Simulation summary

Formula  Space group  System  measured  Functional  Remark  Result
InTi₂LuC  P4/mmm, no. 123  -  -  GGA-PBEsol  without LO-TO splitting  top zone-centre optical mode 611 1/cm
PdTa₂  P4/nmm, no. 129  -  -  rMS-RPBEl  -  density of states N(E) averaged over approximately EF ± 0.2 eV 0.808 states/eV per atom
InNbO4  P2/c  +4.5% shear strain between [100] and [010]  unstrained InNbO4 (P2/c): highest zone-centre phonon 817 cm⁻¹ (powder, Raman spectroscopy)  r2SCAN meta-GGA  without LO-TO splitting  top zone-centre optical mode 811 1/cm
Bi₄SnS₇  P3̄m1, no. 164  -1.2% uniaxial strain along [11-20]  -  r²SCAN+rVV10  -  calculated bandgap 0.79 eV
GaMgPO  Pca2₁, no. 29  -  -  MACE-MPA-0 (machine-learned potential)  -  formation energy per atom -1.39 eV atom⁻¹
InK₂CsCl₆  R3, no. 146  -  -  GGA-PBEsol  -  total (electronic + ionic) dielectric constant 6.0
ordered TlI₀.₅Cl₀.₅  Pm, no. 6  -  -  rVV10  -  average volume per atom 35.8 Å^3/atom
WNb₃S₈  R3̄m, no. 166  -  -  SevenNet-0 (machine-learned potential)  doubtful: it includes the strain energy of another functional's geometry  formation energy per atom -0.93 eV atom⁻¹
TiHf₂O₆  C2/m, no. 12  -  -  LDA+U  -  energy of mixing ΔE_mix (reference states: HfO₂ and TiO₂, both in space group C2/m) 1.119 meV atom⁻¹
MgGePAs  R3m, no. 160  -  -  N12  -  formation energy per atom -0.15 eV atom⁻¹
Al₃Cu₂Mo₃  P3m1, no. 156  on the lattice of Ta3Cu2Al3  -  r2SCAN meta-GGA  -  phonon contribution to the basal-plane electrical resistivity at 300 K 95.81 μΩ cm; ρc (phonon-limited, 300 K) 272.9 μΩ cm; electron-phonon coupling constant λ 0.611; electronic mean free path at T = 300 K 2.155 nm
Sr₂BN₂Br  R3̄m, no. 166  -  -  M05  -  calculated bandgap 4.90 eV
Al₂O₃ (aluminum(III) oxide)  R3m, no. 160  +3% biaxial strain in the (0001) plane  unstrained Al2O3 (R-3c): volume 8.48 Å³/atom (diffraction)  vdW-DF3-opt2  -  average volume per atom 9.6 Å^3/atom
Ga₂CuAuTe₄  I4̄2m, no. 121  -  -  PET-OMAD-S+D3(BJ) (machine-learned potential)  -  lowest zone-centre optic mode frequency (negative when imaginary) 28.39 1/cm
Ag₃Rb₂KSb₂  R3̄m, no. 166  -  -  rev-vdW-DF2  -  average volume per atom 33.3 Å^3/atom
NaLiZnGeSe4  Pc  -  -  optB88-vdW  -  CBM effective mass 0.27 mₑ
CaHgO2  R-3m  -  -  r2SCAN meta-GGA  -  bulk modulus K 76 GPa
KCsSbH  P3m1, no. 156  -  -  GGA-PBEsol  -  elastic-constant Debye temperature TD 96.21 K
InGa2Sb3  Cmc21  -  -  HSE06 hybrid DFT  -  calculated bandgap 0.49 eV
ordered Mg₀.₅Zn₀.₅O  I4₁/amd, no. 141  -2.25% biaxial strain in the (001) plane  -  GGA-PBEsol  -  average volume per atom 9.3 Å^3/atom
Li2HgGeS2Se2  C2  -  -  HSE06 hybrid DFT  -  formation energy per atom -0.80 eV atom⁻¹
RuNi2Al3  P4/mmm  -  -  PET-OMat-S (machine-learned potential)  without LO-TO splitting  top zone-centre optical mode 369 1/cm
ordered Zr₀.₅Ti₀.₅SeS₂  Pm, no. 6  -  -  GFN1-xTB (tight binding)  doubtful: it relaxed to a cell whose proportions differ from the given one's by over 8%  CBM effective mass 0.17 mₑ
AlGa₂AsSb₂  I4̄m2, no. 119  -3% uniaxial strain along [110], other dimensions held  -  r2SCAN meta-GGA  -  lowest zone-centre optic mode frequency (negative when imaginary) 63.28 1/cm